| Crystal | Space group | Case | Theory | Remark | Result | experimental value |
|---|---|---|---|---|---|---|
| MgTaNbO6 | P42nm | neutral Ta-on-Nb antisite, 36-atom cell, from the pure elements | r²SCAN | - | formation energy -0.68 eV | - |
| TaNb3Ge2Se2 | C2 | - | PBE | - | formation energy -0.47 eV/atom | - |
| NaBH4 | P4_2/nmc | (001) face, slab thickness = 14.5 Å | PBEsol+D3(BJ) | - | ionization energy 6.66 eV | - |
| Cs2TiCl3Br3 | R3m | - | PBE | - | calculated band gap 1.67 eV | - |
| MgMnRh4O8 (magnesium manganese rhodium oxide) | F-43m | - | MACE-MPA-0 (machine-learned potential) | - | volume 11.7 Å³/atom | - |
| Sc2Au2SnGe (scandium gold tin germanide) | P-4m2 | neutral Sc-site vacancy (site 1 of 2), 24 atoms/cell | PBEsol | - | calculated widest gap near the Fermi level 0.305 eV; calculated gap between filled and empty levels 0.000 eV | - |
| zinc-blende InSb | F-43m | - | PBEsol | - | volume 34.7 Å³/atom | volume 34.12 Å³/atom (diffraction) |
| GeBi2Te4 | - | neutral Ge-on-Bi antisite defect (site 1 of 2) in a sheet, 28 atoms/cell | PBEsol | doubtful | net spin moment of the cell 0.277 μB; largest spin moment on one atom 0.019 μB | - |
| BiSbTe3 | P2/m | ultrathin sheet, 1-layer-thick film | PBE+D4 | - | formation energy -0.11 eV/atom | - |
| B1 ZrN | - | (001) face, slab thickness = 11.4 Å | r²SCAN+rVV10 | - | work function 2.27 eV | ZrN (Fm-3m): work function 3.9 eV |
| Ga2AsSb | Pmm2 | Sn replacing As (site 1 of 2), site fraction 1/6 | PBE | - | substitution energy 1.09 eV | - |
| ZrTa4C5 (zirconium tantalum carbide) | C2/m | - | PBEsol | - | volume 11.2 Å³/atom | - |
| V4C3N | Pm-3m | - | PBEsol | - | lattice constant a 4.104 Å | - |
| Ta2W2Se5Te3 | P3m1 | neutral H at an interstitial site, 36 atoms/cell | PBE+D3(BJ) | - | largest shift of a host atom 0.052 Å | - |
| CuAlSiSe4 | C2 | Ag replacing Cu, site fraction 1/6 | AM05 | doubtful | density of states within about 0.4 eV of the Fermi level 0.290 states/eV per atom | - |
| HfZrC (hafnium zirconium carbide) | Pmn2_1 | Ti replacing Hf, site fraction 1/8 | r²SCAN | - | lattice constant a 3.370 Å; lattice constant b 5.435 Å; lattice constant c 5.431 Å; mean distance from the doped site to its 3 nearest neighbours 2.184 Å; change in volume per atom -1.142 % | - |
| CuAgAl2S4 | I-4 | - | PET-OMat-S (machine-learned potential) | - | shear modulus (Hill average) 26.09 GPa; Young's modulus (Hill average) 69.91 GPa; highest zone-centre vibration of the computed cell 433.1 cm⁻¹; Poisson's ratio (Hill average) 0.340; longitudinal speed of sound in a polycrystal 5.426 km/s; transverse speed of sound in a polycrystal 2.673 km/s | - |
| MgLaGa intermetallic | P31m | - | LDA | - | density of states within about 0.4 eV of the Fermi level 0.541 states/eV per atom | - |
| Sn2PtS3Se3 | Cm | ultrathin sheet, 1-layer-thick film | HSE06@PBE | doubtful | ionization energy 6.24 eV | - |
| GaAlSb2 (gallium aluminum antimonide) | R3m | Cd replacing Al, biaxial ε_∥ = +2.4% in (0001) ({111} in cubic indices), 1/7 substitution | PBEsol | - | lattice constant a 4.448 Å; lattice constant c 20.99 Å; mean distance from the doped site to its 4 nearest neighbours 2.773 Å; change in volume per atom -0.045 % | - |
| VSnSe4 | P2/m | - | PBE+D3(BJ) | - | density of states within about 0.2 eV of the Fermi level 0.558 states/eV per atom; spin polarisation near the Fermi level 48.09 %; largest spin moment on one atom 0.931 μB | - |
| hafnon (HfSiO4) | - | (110) face, slab thickness = 7.0 Å | PBE | - | ionization energy 7.87 eV | - |
| BeCo | Pm-3m | (110) surface, 9.2 Å film | PBE | - | density of states within about 0.2 eV of the Fermi level 1.059 states/eV per atom; spin polarisation near the Fermi level -50.97 %; largest spin moment on one atom 0.891 μB | - |
| WMoSe4 | C2/m | - | PBE+D3(BJ) | - | formation energy -0.62 eV/atom | - |